Within GGA-PBEsol, magnesium tantalate (MgTa2O6) in P42/mnm is found to have a volume of 11.4 Å³/atom. Experimentally, it has a volume of 11.38 Å³/atom (diffraction). EuPbSiO4 in P212121 was studied in PBE+U, where its largest spin moment on one atom equals 6.730 μB. B1 lithium chloride (+4.5% biaxial strain in the (110) plane) was studied in PBE+D4, where its calculated band gap equals 5.78 eV. In the lab, unstrained LiCl (NaCl structure, Fm-3m) shows a band gap of 9.4 eV. Within MACE-MPA-0 (machine-learned potential), YGe2NbO8 in I-4 is found to have a lowest optical phonon at the zone centre (negative if imaginary) of 143.1 cm⁻¹. Pd2PtCo3O6 in C2/m was studied in GGA-PBEsol, where its density of states within about 0.4 eV of the Fermi level equals 0.288 states/eV per atom. Within GGA-PBE, tetragonal SrC2 in I4/mmm (-3% uniaxial strain along [110]) is found to have a volume of 18.8 Å³/atom. When unstrained SrC2 (I4/mmm) is measured, the volume is 19.09 Å³/atom (diffraction). TaVC2 in P4/mmm was studied in r²SCAN, where its density of states within about 0.2 eV of the Fermi level equals 0.487 states/eV per atom, its mean Fermi velocity equals 5.380 10⁵ m/s, its shear modulus (Hill average) equals 226.7 GPa, its Young's modulus (Hill average) equals 551.1 GPa, its elastic constant C11 equals 619.4 GPa and its elastic constant C12 equals 221.9 GPa. Within PBE0, Al4SbAs3 in P-43m (on the lattice of Ga4SbAs3) is found to have a calculated smallest direct gap of 2.143 eV. Within GGA-PBE, TiSiC2 in P3m1 (remark: without LO-TO splitting) is found to have a top optical phonon of 790 cm-1. Al3PAs2 in P3m1 was studied in HSE06@PBE, where its calculated band gap equals 1.96 eV. Lu3Mn3Ga2Si in P-6 (spins alternating (0001) planes) was studied in GGA-PBEsol, where its net moment equals 0.00 μB/atom. Within PBE+D3(BJ), WMoS4 in R3m (-1.5% uniaxial strain along [1-100]) is found to have a mean transverse strain of 0.324 %.